Simulation summary

compound	symmetry	case	theory	remark	result	lab value
Zr4SiN2	Cmcm	H interstitial (H_i)	DFT (r2SCAN)	-	H binding energy (one added atom) 0.58 eV; partial atomic volume of a single added H atom 1.4 Å3; M_tot(host cell + one H atom) − M_tot(host cell) 0.00 μB	-
Li4Ca3Si2N6	C2/m	-	a hybrid's calculation of manganese's light (HSE06 ΔSCF on r2SCAN+U's structure, scaled to measurement)	relaxed in a mixed state, so perhaps too high	photon energy of Mn(II) emission 1.599 eV	-
FeNiAs4	P2/m	-	DFT (r2SCAN)	-	formation energy per atom -0.22 eV/atom	-
UMg2Rh5	I4/mmm	-	DFT (r2SCAN)	-	mean atomic volume 15.3 Å^3/atom	-
ordered Sn0.5Ge0.5Te	Pm	-	r2SCAN+rVV10	-	formation energy per atom -0.14 eV/atom	-
Y3Pd4Al7(001) surface	C2/m	-	r2SCAN+rVV10	-	γ_surf 1.58 J m⁻²	-
cubic lanthanum aluminium oxide	Pm-3m	-	HSE06, of the electrons alone, at long wavelengths	-	Δn 0.000; refractive index 2.054	LaAlO3 (R-3c): refractive index = 2 (at 1240 nm, spectroscopic ellipsometry)
TaAsO4(010) surface	Pnna	-	DFT (r2SCAN)	may be polar	γ_surf 1.17 J m⁻²	-
TiCrAs	P-62m	-	DFT (PBEsol)	-	formation energy per atom -0.66 eV/atom	-
ThMn3Al2	P6/mmm	-	DFT (r2SCAN)	-	mean atomic volume 18.3 Å^3/atom	-
CaPt2Zn2	I4/mmm	-	r2SCAN+rVV10	-	formation energy per atom -0.72 eV/atom	-
ordered Hg0.5Cd0.5Te(11-20) surface	R3m	-	r2SCAN+rVV10	-	γ_surf 0.31 J m⁻²	-
Bi4P3Te(001) surface	Pm	-	DFT (r2SCAN)	-	γ_surf 0.21 J m⁻²	-
HgCdOSe	Pca2_1	-	r2SCAN+rVV10	-	mean atomic volume 21.0 Å^3/atom	-
Ag2HgSiO4	Fmm2	-	DFT (r2SCAN)	-	mean atomic volume 14.4 Å^3/atom	-
Bi3SbTe6	P21/m	interstitial Al	a hydrogen-like model (on r2SCAN+rVV10's band mass)	a hydrogen-like estimate	defect donor level below the conduction band edge 0.00 eV	-